Calculated properties

## Pb2CrS2Br2 [I4/mmm]
r2SCAN+rVV10 results
electron density-of-states effective mass: 0.34 m_0
electron effective mass in the lightest direction: 0.29 m_0
m*$_e$ along the heaviest axis: 0.45 m_0
vertical energy gap from the conduction band edge to the next band up: 0.45 eV
valence-band DOS effective mass: 2.53 m_0
lowest hole effective mass in any crystal direction: 0.77 m_0

## monoclinic BiBr$_3$ [P2$_1$/c]
r2SCAN+D4 results
static ε$_r$: 18.5

## cubic Li$_2$AgAl [Fm$\bar{3}$m]
r²SCAN results
mass per unit volume: 4.09 g cm⁻³
decomposition energy ΔE$_d$ (compound minus competing phases): 110 meV per atom
atomisation energy per atom: 2.52 eV per atom
density of states at the Fermi energy: 0.28 per eV per atom

## trigonal Ba$_4$Mg$_{21}$Te$_5$ [P321]
r2SCAN+rVV10 results
magnetic moment per atom: 0.00 μB per atom

## cubic BAs [F-43m], (311) surface
r²SCAN results
remark: may be polar
surface energy γ: 1.64 J/m2

## monoclinic Li$_2$CoO$_3$ [C2/m]
r2SCAN+U results
formation energy: -1.68 eV per atom

## B2 YZn
PBEsol, at 300 K with vibrations results
mean atomic volume at room temperature from the PBEsol functional with lattice vibrations: 22.08 A^3/atom
experiment: volume 22.90 Å³/atom (diffraction)

## Ba2Zn [I4/mmm]
PBEsol with the coupling to phonons results
electronic heat capacity coefficient γ$_{el}$: 13.75 mJ/(mol K²)